Simulation summary

## monoclinic Zr₄AsP₇ in Pm
DFT-PBEsol results
cell volume per atom: 16.6 Å³/atom

## trigonal AlGa₂In₃N₆ in P3m1
DFT-HSE06 results
computed Eg: 1.32 eV

## beta-Si₃N₄ in P6₃/m, (0001) surface plane, 4.4 Å thick
BLYP results
electron affinity (EA): 4.28 eV
measured: Si3N4 (amorphous): electron affinity 2.1 eV

## rhombohedral SnPbSeTe in R3m, (11-20) surface plane, 6.6 Å thick
HSE06@PBE results
computed Eg: 0.85 eV

## Cd2As3P in C2
HSE06@PBE results
computed Eg: 1.04 eV

## layered hexagonal AlN, (0001) surface plane, 8.4 Å thick
DFT-PBE results
electron affinity (EA): 2.12 eV
measured: AlN (P63mc): electron affinity 1.9 eV

## In2TeP in R-3m, Se substituting for P, 1 in 7
DFT-r2SCAN results
energy of substitution: -0.89 eV

## hexagonal GaInSe₂ in P6₃mc, isolated sheet, 4 monolayers
DFT (LDA) results
remark: doubtful
electron affinity (EA): 4.65 eV

## 4H-SnS₂
HSE06@PBE results
computed Eg: 1.89 eV
measured: band gap 2.22 eV (4-layer polytype, optical absorption)

## orthorhombic SnAgAu₂ in Cmcm, (001) surface plane, 9.9 Å thick
DFT (LDA) results
WF: 4.92 eV

## orthorhombic Sn₂NBr in Pmn2₁
revPBE+D3(BJ) results
computed Eg: 0.32 eV

## orthorhombic AlCd₂AgTe₄ in Pmm2
DFT-r2SCAN results
a-axis lattice constant: 4.526 Å
b: 9.095 Å
unit-cell parameter c: 6.455 Å

## orthorhombic Rb₂S in Pnma, neutral Rb vacancy (V(Rb)) (3-fold site), 24-atom simulation cell
DFT-PBEsol results
mean radial displacement of the defect's first coordination shell (positive outward): 0.256 Å
maximum atomic displacement in the host lattice: 0.326 Å

## monoclinic CoGe in C2/m, (100) surface, 16.9 Å film
DFT-PBEsol results
WF: 4.57 eV

## W₃MoS₈, isolated sheet
DFT-PBE results
IP: 5.76 eV

## monoclinic Ni₃Mg₄ in C2/m, (110) surface plane, 11.4 Å thick
r²SCAN+rVV10 results
remark: doubtful: it includes the strain energy of another functional's geometry
surface energy γ: 1.30 J/m^2

## tetragonal CoLaSi in P4/nmm, (100) surface plane, 6.0 Å thick
DFT-PBEsol results
surface energy γ: 1.36 J/m^2

## monoclinic ZrHf₄Se₁₀ in C2/m, isolated sheet, 1-layer
DFT (LDA) results
remark: doubtful
conduction-band effective mass: 0.32 mₑ

## Ni2GeSi in P21
DFT-PBEsol results
remark: doubtful: it includes the strain energy of another functional's geometry
enthalpy of formation: -0.32 eV atom⁻¹

## tetragonal SnSi₂ in I4₁/amd, (110) surface plane, 3.5 Å thick
DFT-r2SCAN results
remark: doubtful: it includes the strain energy of another functional's geometry
surface energy γ: 0.87 J/m^2

## tetragonal CuO in P4₂/mmc, (101) surface plane, 7.7 Å thick
PET-MAD-S 1.6 (machine-learned potential) results
surface energy γ: 0.80 J/m^2

## ZrTiO4 in C2/m, (100) surface, 5.1 Å film
DFT-PBE results
computed minimum direct band gap: 2.406 eV
measured: bulk ZrTiO4 (alloy, Pbcn): band gap 3.65 eV (diffuse reflectance at room temperature)

## Mo2ReS5Se in Cm, sheet, 2 layers
PBE+D3(BJ) results
cleavage energy: 0.59 J/m^2

## rokühnite (H₄FeO₂Cl₂)
MS2 results
largest atomic spin magnetic moment: 3.648 μB